According to HSE06, tetragonal NaSrHgBi (P42/mmc, #131) (remark: without spin-orbit coupling) has a theoretical band gap of 0.4 eV. According to HSE06, monoclinic LuBi3O6 (Pc, #7) has a theoretical band gap of 3.6 eV. At the HSE06 level, orthorhombic Ca3As2F4 (Pmm2, #25) shows a theoretical band gap of 0.0 eV. At the PBE0 level, monoclinic bismuth orthoborate (BiBO3) (P21/c, #14) shows a theoretical band gap of 5.0 eV. At the r²SCAN level, zinc orthosilicate phase II shows a theoretical band gap of 3.4 eV. In experiments on Zn2SiO4 (willemite, R-3), the band gap is 5.4 eV. At the HSE06 level, hexagonal PbAs2O6 (P63/mcm, #193) shows a theoretical band gap of 4.0 eV. According to r²SCAN, tetragonal CaRuSi3 (I4mm, #107) has a theoretical band gap of 0.0 eV. At the HSEsol level, orthorhombic Be3AlAsTe3 (Pmn21, #31) shows a theoretical band gap of 2.4 eV. At the GGA-PBEsol level, tetragonal PaNi2Ge2 (I4/mmm, #139) shows a theoretical band gap of 0.0 eV. At the r2SCAN+U level, Cu5V2O8 (P21/c) shows a theoretical band gap of 0.3 eV. According to HSE06, GaAlO3 (R32) has a theoretical band gap of 6.0 eV. Experimentally, GaAlO3 (alloy, R-3c) has a band gap of 6.45 eV (film, XPS energy-loss onset). At the HSE06 level, monoclinic Sn5P12S5 (P21, #4) shows a theoretical band gap of 0.8 eV.